Simulation summary

MnNb(PO4)2 (space group P21/m, No. 11) was studied in r2SCAN+U, where its mean atomic volume equals 12.4 Å3/atom. Within DFT-r2SCAN, Sr2H3B5O11 (space group C2, No. 5) is found to have a mean atomic volume of 9.9 Å3/atom. In experiments on it, the volume is 9.86 Å³/atom (296 K, diffraction).